First-principles data

Formula; Symmetry; Case; Method; Volume [Å³/atom]; expt.
Zr2GaLiO6; P4/mmm; -; DFT (PBE); 14.0; -
Ga5InP3As3; Pm; +2% uniaxial deformation along [001]; GFN1-xTB (tight binding); 23.6; -
PbFCl-type CaHBr; -; -1% equibiaxial strain in (001); SevenNet-l3i5+D3(BJ) (machine-learned potential); 19.1; unstrained CaHBr (P4/nmm): volume 19.62 Å³/atom (diffraction)
Sn3Ge4Si3; Cm; -3% equibiaxial strain in (001); GFN1-xTB (tight binding); 24.7; -
Co3Cu; P4/mmm; -; EAM (force field); 11.3; -
TaP2; C2/m; -; SevenNet-0 (machine-learned potential); 16.2; -
Gd2Y6Rh5B12; C2/m; -; PBE+U; 14.6; -
Mo2WZrN4; P2/m; at p = 1.5 GPa; MACE-MPA-0 (machine-learned potential); 10.6; -
In4GaAlP6; Pm; +1.5% uniaxial strain along [100]; PET-MAD-S 1.6 (machine-learned potential); 24.0; -
PtNi2; Immm; -; DFT (PBEsol); 12.1; -
Pb2TlCsF6; R3; -0.5% equibiaxial strain in (0001); DFT (PBE); 22.5; -
SnCu2Ag; R-3m; at p = 1.5 GPa; DFT (r2SCAN); 15.6; -
VFeSr2O6; P4/mmm; at p = 16 GPa; DFT (PBEsol); 10.2; -
AlBN2; R3m; +0.5% uniaxial deformation along [0001]; PET-MAD-S 1.6+D3(BJ) (machine-learned potential); 8.1; -
Hf3SiNb2N6; P-3m1; +0.5% uniaxial deformation along [11-20]; DFT (PBEsol); 10.5; -
PdIrGe2; P2_1; -; DFT (PBEsol); 14.8; -
Pt3Ni6TaTi2; Pmm2; -; PET-OMat-S (machine-learned potential); 13.2; -
NaCl-type BaO; -; -; PET-OMat-S+D3(BJ) (machine-learned potential); 21.6; -
Ga2TeSe; R3m; +1% equibiaxial strain in (0001); PBE+D3(BJ); 27.5; -
NbTiGe2; Amm2; -; DFT-LDA; 16.0; -
AlInAg2O4; P-1; ordered C2/m structure; DFT (PBE); 13.3; -
Ga4PAs3; P3m1; -; GFN1-xTB (tight binding); 23.6; -
PtNa2H4; I4/mmm; -; DFT (PBEsol); 12.8; volume 13.49 Å³/atom (diffraction)
Pb2OFCl; Cmme; -; MACE-MPA-0 (machine-learned potential); 22.3; volume 20.61 Å³/atom (diffraction)